First-principles data

[revPBE+D3(BJ)] Ag, uniaxial strain ε = +2% along [001]: average volume per atom = 16.7 A^3/atom [measured: unstrained Ag (Fm-3m): volume = 16.87 Å³/atom (diffraction)]
[MACE-MPA-0 (machine-learned potential)] FeSb2 in I4/mcm, +0.5% uniaxial strain along [001]: average volume per atom = 19.9 A^3/atom [measured: unstrained FeSb2 (Pnnm): volume = 20.32 Å³/atom (diffraction)]
[DFT-PBEsol] Al3Cu in C2/m, uniaxial strain ε = +2.4% along [100]: average volume per atom = 14.8 A^3/atom
[PET-MAD-S 1.6+D3(BJ) (machine-learned potential)] BrIMg in P3m1: average volume per atom = 30.1 A^3/atom
[MACE-MPA-0 (machine-learned potential)] Ir2Zr in Fd-3m: average volume per atom = 17.1 A^3/atom [measured: volume = 16.61 Å³/atom (diffraction)]
[SevenNet-0 (machine-learned potential)] AsGaIn2P2 in Imm2: average volume per atom = 25.3 A^3/atom
[rigid-ion Morse (force field)] θ-Al2O3 in C2/m, (001) plane strained biaxially by +4.5%: average volume per atom = 9.5 A^3/atom [measured: unstrained Al2O3 (C2/m): volume = 9.37 Å³/atom (diffraction)]
[DFT-PBEsol] FePd in P-6m2: average volume per atom = 13.3 A^3/atom